Computed values

At the HSE06 level, YbSbO4 [I4_1/amd] (remark: 4f levels left out) shows a calculated minimum direct energy gap of 4.262 eV, a VRH shear modulus G of 54.46 GPa, a Hill Young's modulus EH of 145.1 GPa, an elastic stiffness constant C11 of 241.6 GPa, an elastic stiffness constant C12 of 65.07 GPa and an elastic stiffness constant C13 of 98.92 GPa. According to HSE06, RbGaAsH [P63mc] (on the lattice of RbAlAsH) has a calculated minimum direct energy gap of 1.839 eV, a VRH shear modulus G of 23.74 GPa, a Hill Young's modulus EH of 57.90 GPa, an elastic stiffness constant C11 of 79.52 GPa, an elastic stiffness constant C12 of 26.45 GPa and an elastic stiffness constant C13 of 15.03 GPa. According to r²SCAN, RbPbRhF6 [F-43m] has a calculated minimum direct energy gap of 2.470 eV. At the HSE06 level, Sc2VAsO8 [I-4] (+1% uniaxial strain along [001]) shows a calculated minimum direct energy gap of 4.372 eV, an E(ε) − E(0) of 0.472 meV/atom and a uniaxial stress (+ tensile, − compressive) of 1.726 GPa. According to PBEsol, LaAlWO6 [P312] has a calculated minimum direct energy gap of 3.057 eV. According to r2SCANh, K4Ta3NbO12 [Im-3m] has a calculated minimum direct energy gap of 3.203 eV. According to HLE17, NaMgSbCl6 [P312] has a calculated minimum direct energy gap of 3.881 eV. At the M11 level, Ba2Ge2AsP3 [C2] (+1.6% strain along [001], no Poisson relaxation) shows a calculated minimum direct energy gap of 5.121 eV. According to HSE06, In5P2As3 [I-4m2] has a calculated minimum direct energy gap of 0.760 eV. In experiments on In5P2As3 (alloy, F-43m), the band gap is 0.79 eV (film, 77 K, photoluminescence). According to B3LYP, C4N4O4Si [P2_1/c] has a calculated minimum direct energy gap of 7.622 eV. According to HSEsol, ZnGeO3 [R32] has a calculated minimum direct energy gap of 4.036 eV. At the rVV10 level, C10H5F5Fe [P21/m] shows a calculated minimum direct energy gap of 2.610 eV. According to HSEsol, LiF2H [R-3m] (biaxially strained by +1.5% in the (11-20) plane) has a calculated minimum direct energy gap of 10.41 eV. At the HSE06 level, Li2SrPH [Cmcm] shows a calculated minimum direct energy gap of 2.479 eV. According to r²SCAN, SrGa2AsPO7 [R3] has a calculated minimum direct energy gap of 4.051 eV. According to mTASK, Bi2OS2 [P2_1/c] has a calculated minimum direct energy gap of 2.549 eV. Experimentally, Bi2OS2 (tetragonal layered, CeOBiS2 type, P4/nmm) has a band gap of 0.99 eV (powder, diffuse reflectance). According to HSE06, Zn3Al3Si2TaO14 [P321] has a calculated minimum direct energy gap of 5.353 eV. According to GW (G0W0@HSE06), C4H9PO4Se [Pc] (pressure: 2 GPa) has a calculated minimum direct energy gap of 6.881 eV. At the HSE06 level, In2Zn2O5 [P-3m1] shows a calculated minimum direct energy gap of 2.681 eV. At the DD-RSH-CAM level, LiBiO2 [P4/nmm] shows a calculated minimum direct energy gap of 1.945 eV and a median optical excitation energy of 5.622 eV. At the evGW0@r2SCAN level, MgAgAlSe3 [Cm] (-2% strain applied along the [010] axis) shows a calculated minimum direct energy gap of 2.395 eV. At the RS-DDH level, H2AlCl5 [P1] shows a calculated minimum direct energy gap of 9.030 eV. At the HSE06 level, PbMgLa2O5 [Immm] (fixed BaMgLa2O5 cell) shows a calculated minimum direct energy gap of 3.199 eV. According to r²SCAN, Cu3AgTiTe4 [I222] has a calculated minimum direct energy gap of 1.322 eV. According to ωB97X, BaAg2SnSe3Te [P1] has a calculated minimum direct energy gap of 5.230 eV and a median optical excitation energy of 9.825 eV. At the HSE06 level, Na2PbF2I4 [I4/mmm] shows a calculated minimum direct energy gap of 1.089 eV and a harmonic mean of the directional hole effective masses of 0.796 m_e. At the GLLB-SC level, C2H6Mg [P2_1/c] shows a calculated minimum direct energy gap of 6.401 eV. According to DD-RSH-CAM, Mg2SnSiAs4 [I-4] has a calculated minimum direct energy gap of 1.775 eV and a median optical excitation energy of 4.442 eV. At the HSE06 level, GeSe2 [Fdd2] (-1.2% biaxial strain in the (100) plane) shows a calculated minimum direct energy gap of 2.628 eV. When unstrained GeSe2 (P21/c) is measured, the band gap is 2.5 eV (crystalline). At the HSE06 level, CaHg3STe3 [Amm2] shows a calculated minimum direct energy gap of 0.298 eV and a harmonic mean of the directional hole effective masses of 0.265 m_e. At the LAK level, Mg3Hg2Se5 [I-4m2] (+1.5% biaxial strain in the (001) plane) shows a calculated minimum direct energy gap of 1.199 eV. At the HSE06 level, Te2SeSO8 [Cm] (+0.5% uniaxial strain along [010]) shows a calculated minimum direct energy gap of 4.280 eV.